Simulation summary

* C$_{16}$H$_{10}$CdN$_4$O$_2$ [P-1, no. 2]: r²SCAN0 calculated band gap 4.35 eV
* NbO [Pm-3m, no. 221], -0.75% axial strain in the [111] direction: PET-OMAD-S (machine-learned potential) volume 12.3 Å³ per atom [experiment: unstrained NbO (Pm-3m): volume = 12.44 Å³/atom (diffraction)]